tetragonal AgCu5 (P4/mmm, tetragonal), uniaxially strained by +1.5% along [110], zero transverse strain by EAM (force field) → wavenumber of the lowest-lying optical phonon at the Brillouin zone centre (negative if imaginary) 74.48 cm-1
tetragonal Be2P4SiSn (I-4, tetragonal) by optB86b-vdW → harmonic average of the effective mass of holes over crystal directions 0.266 m_0
rhombohedral Ge2PbSi2 (R3m, rhombohedral) by r²SCAN → electronic density of states near the Fermi level (within about 0.2 eV) 0.051 states/eV per atom
cubic GaTi3 (Pm-3m, cubic) by HISS → average volume per atom 16.0 Å³/atom [expt.: GaTi3 (P63/mmc): volume 16.54 Å³/atom (diffraction)]
ε-trinickel nitride by PET-OMat-S (machine-learned potential) → average volume per atom 9.8 Å³/atom
monoclinic Cl4HgPbTl2 (C2/m, monoclinic) by r²SCAN → wavenumber of the lowest-lying optical phonon at the Brillouin zone centre (negative if imaginary) 19.03 cm-1, mean clamped-ion dielectric constant 4.661, orientationally averaged refractive index in the long-wavelength limit 2.159
monoclinic O6SnSr2Zr (Pm, monoclinic) by r²SCAN → average volume per atom 18.4 Å³/atom
tetragonal NiRh5 (P4/mmm, tetragonal), P = 4 GPa by GGA-PBEsol → average volume per atom 12.8 Å³/atom